Calculated properties

r²SCAN+SOC gives the (001) Ba$_{2}$Sr$_{3}$Ca$_{4}$ surface [C2/m, #12] (slab thickness = 8.6 Å) a density of states within about 0.2 eV of the Fermi level of 1.407 states/eV per atom.
HISS+SOC gives the (001) Sc$_{4}$BBi$_{2}$ surface [I4/mmm, #139] (slab thickness = 15.0 Å) (remark: doubtful: it includes the strain energy of another functional's geometry) a surface energy of 0.54 J/m².
r²SCAN predicts that Si substituting for Cu in Cu3AsS4 [P-43m] (1 in 12) has a density of states within about 0.4 eV of the Fermi level of 0.365 states/eV per atom.
GGA-PBEsol gives a (11-20) film of PdNi (about 8 Å thick, with Pt for the outermost Pd) a mean distance to the nearest neighbour of 2.432 Å, a height between the outermost atoms of 6.666 Å and a distance from a replaced site to the nearest atom of the rest of the film of 2.497 Å.
HSE gives the (001) surface of SiO2 [P21/c] (12.3 Å film) a calculated band gap of 7.53 eV. Experimentally, bulk SiO2 (amorphous, fused silica) has a band gap of 9.0 eV (298 K).
SevenNet-0 (machine-learned potential) gives a neutral oxygen interstitial (O$_{i}$) in CsAgC$_{2}$ [P4$_{2}$/mmc, #131] (32-atom host supercell, chemical potentials taken from the elemental phases) a formation energy of -1.65 eV.
GGA-PBEsol gives the (10-11) surface of Au2AgZn4 [R-3m] (3.7 Å film) a surface energy of 1.03 J/m².
HSE predicts that a neutral missing fluorine atom (VF) in AcGaF$_{6}$ [R$\bar{3}$m, #166] (24 atoms per supercell) has a mean outward shift of the defect site's first shell of neighbours of -0.182 Å and a largest shift of a host atom of 0.184 Å.
HSE gives the (100) surface of SrMg2PtGa [I4mm] (8.7 Å film) a density of states within about 0.2 eV of the Fermi level of 0.443 states/eV per atom.
HSE12s predicts that a neutral missing yttrium atom (VY) in YAuSi [P31m, #157] (27 atoms per supercell) has a density of states within about 0.4 eV of the Fermi level of 0.283 states/eV per atom.
B3LYP gives OsSbS [P2$_{1}$/c, #14] a calculated band gap of 2.35 eV. Experiment gives it a band gap of 1.2 eV (thermal gap, from data above 700 K, resistivity vs temperature).
HSE gives neutral antisite arsenic on the gallium sublattice (AsGa) (site 1 of 7) in Ga$_{7}$P$_{3}$As$_{4}$ [R3m, #160] (42-atom host supercell, chemical potentials taken from the elemental phases) (remark: doubtful: it includes the strain energy of another functional's geometry) a formation energy of 2.68 eV.
HSE gives AgH$_{3}$NBr [P2$_{1}$/m, #11] a volume of 15.7 Å³ per atom. In the lab, AgH3NBr (P21/m) shows a volume of 13.75 Å³/atom (100 K, diffraction).
HSE predicts that the (11$\bar{2}$0) BaAgZn$_{2}$ surface [R3m, #160] (slab thickness = 4.5 Å) (remark: doubtful: it includes the strain energy of another functional's geometry) has a surface energy of 0.61 J/m².
GGA-PBEsol gives the (100) Hf$_{2}$Rh$_{2}$In surface [P4/mbm, #127] (slab thickness = 11.3 Å) a surface energy of 1.91 J/m².
r²SCAN predicts that the (110) cesium potassium antimonide surface [Fm$\bar{3}$m, #225] (slab thickness = 6.0 Å) has a surface energy of 0.23 J/m².